Calculated properties

At the PBEsol level, Zr$_{10}$Fe$_{10}$Si$_{10}$H$_9$ in P$\bar{4}$ shows a highest magnetic moment on any atom of 0.43 μ_B, a saturation magnetization of 0.02 T, a modulus of the electron spin polarization P(E$_F$) of 8 % and an energy of the lowest non-ferromagnetic order relative to the ferromagnetic state of 5 meV per magnetic atom.

At the derived from the RPA on formation and cohesion (on PBEsol's orbitals) level, Ru$_2$P in Pnma shows a random-phase approximation (RPA) formation energy E$_f$ normalized per P atom of -1.13 eV.

At the r2SCAN+rVV10 level, half-Heusler NaZnAs shows a calculated density of 4.50 g/cm^3 and a cohesive energy (E$_{coh}$) of 2.34 eV/atom.

At the r2SCAN+rVV10 level, RbSrCaCl$_5$ in Fmmm shows an average volume per atom of 26.7 Å3/atom.

At the PBEsol level, Sc2TiCo2 in I4/mmm shows an average volume per atom of 15.8 Å3/atom.

According to r2SCAN, TaON in Pca2$_1$ has an average volume per atom of 10.4 Å3/atom. Experiment gives TaON (P21/c) a volume of 10.76 Å³/atom (diffraction).

At the r2SCAN+U level, CoMnCrO$_4$ in Imma shows a calculated density of 5.29 g/cm^3 and a formation energy ΔE$_{cp}$ relative to the most competing phases of 75 meV/atom.

According to r2SCAN, ordered LiSr$_{0.5}$Ca$_{0.5}$F$_3$ in P2$_1$/m has an average volume per atom of 11.4 Å3/atom.